| Crystal | Symmetry | System | Method | Remark | Result | experiment |
|---|---|---|---|---|---|---|
| La10ZnAgPb6 | P-31m | - | DFT (PBEsol) | - | polycrystalline shear wave velocity 1.636 km s⁻¹; Debye temperature from elastic constants 173.8 K | - |
| orthorhombic Ca2CoCuN2 | Pmmm, no. 47 | - | HISS | - | calculated width of the largest electronic gap close to E_F 1.732 eV; calculated electronic gap between occupied and empty levels 1.732 eV; largest atomic spin magnetic moment 1.721 μ_B | - |
| wolframite-type gallium tantalate | - | P-for-Ga substitution, 1 in every 4 substituted | r2SCAN-L | - | calculated width of the largest electronic gap close to E_F 1.838 eV; calculated electronic gap between occupied and empty levels 1.838 eV | undoped GaTaO4 (P2/c): band gap = 4.61 eV (powder, diffuse reflectance) |
| trigonal KMnSbI6 | P312, no. 149 | neutral Sb-on-I antisite defect, 27-atom simulation cell | HSE06 hybrid DFT | doubtful | calculated width of the largest electronic gap close to E_F 1.347 eV; calculated electronic gap between occupied and empty levels 1.347 eV; cell spin magnetic moment 13 μ_B; largest atomic spin magnetic moment 4.515 μ_B | - |
| monoclinic ordered In0.4Al0.6P0.4As0.6(100) | C2, no. 5 | film thickness 13.6 Å | HISS | - | calculated direct band gap 2.062 eV | - |
| Mg6MnGa2 | - | (10-10) film, about 14 Å thick (on the ordered crystal's own axes) | DFT (PBEsol) | not the ground state | net spin moment 0.36 Bohr magnetons per atom | - |
| monoclinic Ca2Ni3O8 | C2/m, no. 12 | - | r2SCAN meta-GGA | - | formation enthalpy -1.70 eV per atom | - |
| monoclinic ordered Hf0.5Ti0.5Se1.75Te0.25 | Pm, no. 6 | sheet, thickness 1 layer | SCAN+rVV10 | - | calculated E_gap 0.00 eV | - |
| monoclinic Pd5Ge(110) | C2/m, no. 12 | film thickness 13.3 Å | HSE06 hybrid DFT | - | average DOS within approximately ±0.2 eV of the Fermi level 0.349 states/eV per atom | - |
| triclinic Cd7SnS2Se6 | P1, no. 1 | neutral S vacancy (next to 4 Cd and 2 Sn), 32-atom supercell, elemental reference states | HSE06 hybrid DFT | doubtful: it includes the strain energy of another functional's geometry | E_f 2.27 eV | - |
| Nb3Rh | P4/mmm | neutral Nb vacancy (next to 8 Nb), 32-atom cell, Nb-rich | r2SCAN meta-GGA | - | E_f 2.29 eV | - |
| Sc2IrCo3 | R-3m | - | LDA (VWN) | - | average DOS within approximately ±0.4 eV of the Fermi level 1.254 states/eV per atom | - |